Computed values

Calculations on a neutral Ga vacancy in MgGaInO$_{4}$ (R3m) (28-atom cell) with PBE yield a theoretical largest energy gap near the Fermi level of 1.615 eV and a theoretical HOMO-LUMO gap of 0.000 eV.
When WSSe (P3m1) is measured, the optical gap is 1.9 eV (film, 1 layer, 0 K, photoluminescence). With LDA, we obtain for WSSe (P3m1) a theoretical largest energy gap near the Fermi level of 0.773 eV and a theoretical HOMO-LUMO gap of 0.773 eV.
Calculations on sodium ferrate(IV) (P$\bar{1}$) with PBEsol yield a theoretical largest energy gap near the Fermi level of 0.605 eV and a theoretical HOMO-LUMO gap of 0.605 eV.
Calculations on a neutral As vacancy in HfAsI (P3m1) (under -1% of biaxial strain in the (0001) plane (on the ordered crystal's own axes), 27-atom cell) with HSE06 yield a theoretical largest energy gap near the Fermi level of 0.659 eV, a theoretical HOMO-LUMO gap of 0.229 eV and a largest atomic spin magnetic moment of 0.081 Bohr magnetons.